Simulation summary

InAlTe2 (I4cm) | r2SCAN+rVV10 | atomic volume 30.6 Å3/atom
FeAgCsF₆ (C2/c, No. 15) | r2SCAN+U | largest local moment 4.02 μB | saturation magnetization 0.00 T | ferromagnetic stabilization energy relative to the lowest competing magnetic order -98 meV per magnetic atom
LaCoNi3B4 (Pc), no spin | DFT (PBE) | formation energy per atom -0.39 eV per atom
HgAg₂S₂ (C2/c, No. 15) | r2SCAN+rVV10 | atomic volume 24.0 Å3/atom [experiment: HgAg2S2 (P21/c): volume = 20.34 Å³/atom (diffraction)]
CoMn₂As₂ (Ibam, No. 72) | r2SCAN meta-GGA | atomic volume 16.2 Å3/atom
schafarzikite-type MgSb₂O₄ | r2SCAN+rVV10 | formation energy per atom -1.95 eV per atom
Ba9FeO10 (P-3m1) | r2SCAN+U | atomic volume 21.4 Å3/atom
Fe₂O₃ (P1̄, No. 2) | r2SCAN+U | crystallographic density Dx 4.82 g/cm^3 | ΔE vs. competing phases 68 meV atom⁻¹ [experiment: Fe2O3 (hexagonal, R-3c): density = 5.24 g/cm³]
K2NiF4-type ZrBa₂O₄ | r2SCAN meta-GGA | modulus of rigidity (G) 59 GPa | E 152 GPa
HgMgLi₂As₂ (P4̄m2, No. 115) | HSE06 hybrid DFT | calculated lowest direct bandgap 0.75 eV
Ni₄ScAs₂ (P4₂/mnm, No. 136) | PBEsol+DMFT at 600 K with a fixed double counting | proportion of states on the magnetic ions at the poorer edge of the DMFT band gap, defined as 0 if the gap is absent or set by a broad band 0.0 %
Ti₄ZrHf (P3m1, No. 156) | r2SCAN meta-GGA | crystallographic density Dx 6.67 g/cm^3 | ΔE vs. competing phases 32 meV atom⁻¹ | cohesive energy (E_coh) 5.11 eV per atom | total DOS at the Fermi energy 0.64 per eV per atom
ScLi₃Cl₆ (C2, No. 5) | HSE06 hybrid DFT | calculated band-gap energy 5.50 eV
V₂Ga₁₂Cd₃O₂₄ (P1, No. 1) | r2SCAN+U | formation energy per atom -2.02 eV per atom
Pd6ZnSi2 (P-62m) | r2SCAN meta-GGA | crystallographic density Dx 9.72 g/cm^3 | ΔE vs. competing phases 81 meV atom⁻¹ | cohesive energy (E_coh) 4.48 eV per atom | total DOS at the Fermi energy 0.33 per eV per atom
Cr₃Ga₂O₈ (P1̄, No. 2) | r2SCAN+U (remark: the magnetic order is undecided) | magnetization M 0.00 μB per atom